{"compound": "CdZn3Se4", "space_group": "I-42m", "lab value": "CdZn3Se4 (alloy, F-43m): band gap 2.46 eV (film, 15 K, photoluminescence)", "method": "DD-r2SCANH with spin-orbit coupling", "calculated band gap [eV]": 2.40}
{"compound": "Y2OS2", "space_group": "P21/c", "method": "DD-r2SCANH with spin-orbit coupling", "calculated band gap [eV]": 4.06}